hexagonal WTiSe4 (P-6m2) was studied in GFN1-xTB (tight binding), where its volume equals 18.8 Å³ per atom.
rhombohedral zinc silicon nitride (ZnSiN2) (R3m) was studied in PBE, where its volume equals 10.8 Å³ per atom.
tetragonal NiPdGe (P4/nmm) was studied in PBEsol, where its volume equals 13.3 Å³ per atom.
Within SevenNet-0 (machine-learned potential), CuPt-type AgPt is found to have a volume of 16.5 Å³ per atom.
B2 RuZr (Pm-3m) was studied in PBEsol, where its volume equals 16.8 Å³ per atom. Experimentally, it has a volume of 17.21 Å³/atom (diffraction).
Within PET-OMAD-S+D3(BJ) (machine-learned potential), orthorhombic Al8AsPSb6 (Amm2) is found to have a volume of 26.2 Å³ per atom.
Within EAM (force field), Fe2CoNi (P4/mmm) (remark: doubtful: it relaxed to a cell whose proportions differ from the given one's by over 8%) is found to have a volume of 11.5 Å³ per atom.
Within LDA, cubic Pb3InPd12 (Im-3m) is found to have a volume of 15.9 Å³ per atom.
monoclinic zinc metastannate (ZnSnO3) (C2/m) was studied in MACE-MPA-0 (machine-learned potential), where its volume equals 12.8 Å³ per atom.
NiTiO2Br2 (Pmm2) was studied in rev-vdW-DF2, where its volume equals 17.7 Å³ per atom.
orthorhombic ordered Ge0.5Si0.5O2 (Pmn2_1) was studied in MACE-MPA-0 (machine-learned potential), where its volume equals 8.9 Å³ per atom.
Within MACE-MPA-0 (machine-learned potential), Au2InSnSb2 (R3m) (remark: doubtful: it relaxed to a cell whose proportions differ from the given one's by over 8%) is found to have a volume of 26.3 Å³ per atom.
Sr3AlN3 (P63/m) was studied in PW91, where its volume equals 19.5 Å³ per atom.
Within PBE+D3(BJ), 4H-gallium(II) selenide is found to have a volume of 24.5 Å³ per atom. Experiment gives it a volume of 24.41 Å³/atom (diffraction).
Within PBE, cubic AuW (Pm-3m) is found to have a volume of 16.9 Å³ per atom.
Within r2SCAN+D3(BJ)-ATM, monoclinic NbTaO5 (P2_1/m) is found to have a volume of 13.8 Å³ per atom.
Within WC, orthorhombic MoZrP2 (Imm2) is found to have a volume of 16.1 Å³ per atom.
trigonal MoVN2 (P-3m1) was studied in r2SCAN, where its volume equals 9.3 Å³ per atom.
TiSiO4 (P321) was studied in PBEsol, where its volume equals 19.0 Å³ per atom.
Within PBE, monoclinic NiCoGeSi (P2_1) is found to have a volume of 12.0 Å³ per atom.
Within SevenNet-l3i5 (machine-learned potential), CuPt-ordered InGaSb2 (R3m) is found to have a volume of 33.3 Å³ per atom.
monoclinic VTaO5 (P2/m) was studied in revPBE, where its volume equals 16.7 Å³ per atom. As measured, VTaO5 (Pnma) has a volume of 16.19 Å³/atom (diffraction).
antifluorite Na2S (Fm-3m) was studied in revPBE, where its volume equals 24.5 Å³ per atom. When Na2S (Fm-3m) is measured, the volume is 23.39 Å³/atom (diffraction).
beta1-Cu3Al (Fm-3m) was studied in EAM (force field), where its volume equals 11.3 Å³ per atom.